Computed values

MgZnW2O8 in P2, #3 | DFT-PBEsol (remark: doubtful: it includes the strain energy of another functional's geometry) | formation enthalpy -2.23 eV per atom
PbSi3Ge4 in Cm | DFT-r2SCAN | formation enthalpy 0.16 eV per atom
cubic HfO2 | LDA (VWN) | calculated lowest direct band-gap energy E_dir 3.626 eV [expt.: HfO2 (phase not stated): smallest direct gap 5.9 eV]
NaCl-type LaSb, +1.5% (001) biaxial strain, out-of-plane dimension fixed | PET-OMat-S (machine-learned potential) | lowest zone-centre optic mode frequency (negative when imaginary) 95.06 1/cm
SnSSe, two-dimensional (2D) nanosheet, biaxial in-plane strain ε = +6% | DFT-PBE | mean nearest-neighbor separation 2.724 Å | thickness d from the bottommost to the topmost atom 2.916 Å | minimum first-shell distance around Sn 2.696 Å | maximum distance from Sn to its first-shell neighbors 2.779 Å
TaNbSe5 in I4mm, #107 | DFT-PBEsol | unit-cell edge length a 6.766 Å | unit-cell edge length c 11.90 Å | mass density 4.077 g/cm^3 | mean nearest-neighbor separation 2.426 Å
WPI, two-dimensional (2D) nanosheet, at the lattice parameters of WPBr | DFT-HSE06 (remark: doubtful: the step to a band edge, which was taken from another method's bands, may not hold here) | calculated lowest direct band-gap energy E_dir 0.706 eV
pyrochlore La2Ti2O7, (001) in-plane biaxial strain of -1% | DFT-HSE06 | calculated lowest direct band-gap energy E_dir 4.455 eV [expt.: unstrained La2Ti2O7 (monoclinic perovskite, P21): band gap 3.8 eV]
ScInN2 in P4/mmm | DFT-PBEsol | formation enthalpy -0.90 eV per atom
NiPt7Si8 in Pm, #6 | PET-OMat-S (machine-learned potential) | formation enthalpy -0.64 eV per atom
Ir2Ni6GeSi3 in Pm, #6 | AM05 (remark: doubtful: it includes the strain energy of another functional's geometry) | formation enthalpy -0.57 eV per atom
MoVP2Br2 in P-6m2, #187 | r²SCAN+rVV10 | N(E) within ~0.2 eV of EF 1.009 states/eV per atom
PdNi3GeSi in Pmma, #51 | revPBE (remark: doubtful: it includes the strain energy of another functional's geometry) | formation enthalpy -0.34 eV per atom
InGaO3 in R3c, #161, (0001) in-plane biaxial strain of -0.8% | PET-MAD-S 1.6 (machine-learned potential) | mean atomic volume 10.9 A^3/atom [expt.: unstrained InGaO3 (P63/mmc): volume 11.42 Å³/atom (diffraction)]
Ag6TeSe5 in P3m1, #156, +1.5% [0001] uniaxial strain, lateral dimensions fixed | DFT-PBEsol | N(E) within ~0.4 eV of EF 0.337 states/eV per atom | E(ε) − E(0) 1.455 meV per atom | uniaxial stress (tension positive) 1.322 GPa
marcasite CrSb2 | CHGNet 0.3.0 (machine-learned potential) (remark: not the ground state) | mean atomic volume 22.7 A^3/atom [expt.: volume 22.59 Å³/atom (diffraction)]
Cs2LiInI6 in P4/mmm | PET-MAD-S 1.6 (machine-learned potential) | formation enthalpy -1.36 eV per atom
Cs4PtPd in R-3m, #166 | PET-OMat-S (machine-learned potential) (remark: without LO-TO splitting) | highest Γ-point phonon frequency 56 1/cm
W2MoS5Se, two-dimensional (2D) nanosheet, uniaxially strained by +1% along a shortest lattice vector | Stillinger-Weber (force field) | E(ε) − E(0) 1.012 meV per atom | σ2D (uniaxial, tensile positive) 1.123 N/m
SnGeSi4P8 in Pm | DFT-PBE | avg. 1NN shell distance (P site) 2.321 Å
ordered Sn0.2Si0.8C in R3m, #160 | SevenNet-l3i5 (machine-learned potential) | bulk modulus B0 209 GPa
RbKNb2O6 in P4/mmm, #123, +1.6% [001] uniaxial strain, lateral dimensions fixed | DFT (LDA) | calculated lowest direct band-gap energy E_dir 1.359 eV
Si2CGe in P-4m2, #115 | DFT-PBE | unit-cell edge length a 3.451 Å | unit-cell edge length c 5.137 Å | mass density 3.822 g/cm^3 | mean nearest-neighbor separation 2.079 Å
Mg2LaCo9 in R-3m, #166 | DFT-PBEsol | formation enthalpy 0.00 eV per atom
CdTe in P6_3/mmc, #194 | revTPSS | mean Fermi velocity ⟨vF⟩ 4.429 10⁵ m/s
YScIn2N4 in R-3m, #166 | PBEsol0 | calculated lowest direct band-gap energy E_dir 3.615 eV
Hg6SeS2Te3 in P31m, #157 | DFT (LDA) | mean atomic volume 29.8 A^3/atom
BaTaIr6Si4 in P6/mmm, #191 | DFT-PBE (remark: doubtful) | N(E) within ~0.4 eV of EF 0.556 states/eV per atom
Li4SnO4 in I4/m, #87 | PET-OMAD-S (machine-learned potential) | Voigt–Reuss–Hill shear modulus 17.23 GPa | VRH-averaged elastic modulus E 47.34 GPa | elastic constant C11 91.76 GPa | elastic constant C12 46.39 GPa | elastic constant C13 48.86 GPa | elastic constant C33 90.17 GPa
Sn2ZrTiO6 in P4mm | DFT-PBE | electron effective mass 0.35 m_e
Fe2Mn in I4/mmm, -4.5% uniaxial strain along [110] | DFT-PBEsol (remark: doubtful) | N(E) within ~0.2 eV of EF 1.073 states/eV per atom | mean Fermi velocity ⟨vF⟩ 3.229 10⁵ m/s | spin polarization around the Fermi energy -8.43 % | largest single-site spin moment (m_max) 1.596 Bohr magnetons | E(ε) − E(0) 10.31 meV per atom | uniaxial stress (tension positive) -6.605 GPa
Ga3Al2BN6 in Cm, #8, under an applied pressure of 6 GPa | DFT-PBEsol | electron effective mass 0.29 m_e